First-principles data

Measurements on Ca2Pt3O8 (R-3m) find a volume of 13.13 Å³/atom (diffraction). With r2SCAN+U+rVV10, we obtain for Ca2Pt3O8 (space group #12) a volume per atom of 13 Å³/atom.
With HSE, we obtain for TlGaO2 (space group #155) a calculated band gap Eg of 3.4 eV.
With r²SCAN, we obtain for RbMgBe2F7 (space group R-3m) a volume per atom of 15 Å³/atom.
With r2SCAN+rVV10, we obtain for CsGeBr2Cl (space group #31) a magnetic moment of 0.0 μ_B/atom.
With r2SCAN+U, we obtain for CrVO(PO4) (space group #15) a volume per atom of 11 Å³/atom.
With GGA-PBE, we obtain for full-Heusler Fe2TiSn a density ρ of 8.40 g/cm³, a cohesive energy of 4.83 eV per atom and a DOS(EF) of 0.06 per eV per atom.
With r2SCAN+rVV10, we obtain for USb (space group R-3m) a magnetic moment of 1.4 μ_B/atom.
With r2SCAN+rVV10, we obtain for magnesium indium telluride (space group #121) a volume per atom of 35 Å³/atom.